Computed values

Within DFT (r2SCAN), Ba1 Na1 P6 (space group #8) is found to have a lattice constant a of 9.476 Å, a b-axis lattice constant of 7.076 Å, a cell parameter along the c axis of 6.067 Å, a mass per unit volume of 3.081 g/cc, a mean nearest-neighbour distance of 2.407 Å and a conventional unit-cell parameter β of 113.5 degrees. LiSbTe2 (space group R-3m) (-3% biaxial strain in the (0001) plane) was studied in DFT (PBE), where its lattice constant a equals 4.211 Å, its cell parameter along the c axis equals 21.65 Å, its mass per unit volume equals 5.751 g/cc, its mean nearest-neighbour distance equals 3.008 Å, its smallest first-neighbour distance of antimony equals 3.069 Å and its first-shell Sb bond distance (max.) equals 3.069 Å. As1 In2 P1 (space group #122) (+1% uniaxial strain along [001]) was studied in DFT (PBE), where its lattice constant a equals 6.051 Å, its cell parameter along the c axis equals 12.25 Å, its mass per unit volume equals 4.970 g/cc, its mean nearest-neighbour distance equals 2.611 Å, its smallest first-neighbour distance of arsenic equals 2.672 Å and its first-shell As bond distance (max.) equals 2.672 Å. Within DFT (r2SCAN), Li1 P1 Se2 (space group #12) is found to have a lattice constant a of 7.895 Å, a b-axis lattice constant of 7.878 Å, a cell parameter along the c axis of 5.615 Å, a mass per unit volume of 3.749 g/cc, a mean nearest-neighbour distance of 2.392 Å and a conventional unit-cell parameter β of 96.50 degrees. Ga4 S1 Se2 Te1 (space group #156) was studied in PBE+D3(BJ), where its lattice constant a equals 3.813 Å, its cell parameter along the c axis equals 15.90 Å, its mass per unit volume equals 4.949 g/cc, its mean nearest-neighbour distance equals 2.467 Å, its smallest first-neighbour distance of sulfur equals 2.412 Å and its first-shell S bond distance (max.) equals 2.412 Å. Ga1 O8 P2 Sc1 (space group #81) was studied in DFT (PBEsol), where its lattice constant a equals 5.171 Å, its cell parameter along the c axis equals 7.720 Å, its mass per unit volume equals 2.450 g/cc, its mean nearest-neighbour distance equals 1.599 Å, its smallest first-neighbour distance of scandium equals 1.954 Å and its first-shell Sc bond distance (max.) equals 1.954 Å. wurtzite InSb (space group P63mc) was studied in DFT (PBE), where its lattice constant a equals 4.680 Å, its cell parameter along the c axis equals 7.700 Å, its mass per unit volume equals 5.379 g/cc, its mean nearest-neighbour distance equals 2.871 Å, its smallest first-neighbour distance of antimony equals 2.871 Å and its first-shell Sb bond distance (max.) equals 2.881 Å. Experimentally, InSb (P63mc) has a = 4.571, c = 7.522 Å (nanostructure, X-ray diffraction). Experimentally, InSb (cubic, F-43m) has a density of 5.78 g/cm³. Within DFT (PBE), SnGe4Te5 (space group I4/mmm) is found to have a lattice constant a of 4.318 Å, a cell parameter along the c axis of 30.50 Å, a mass per unit volume of 6.115 g/cc, a mean nearest-neighbour distance of 2.978 Å, a smallest first-neighbour distance of tellurium of 2.945 Å and a first-shell Te bond distance (max.) of 3.158 Å.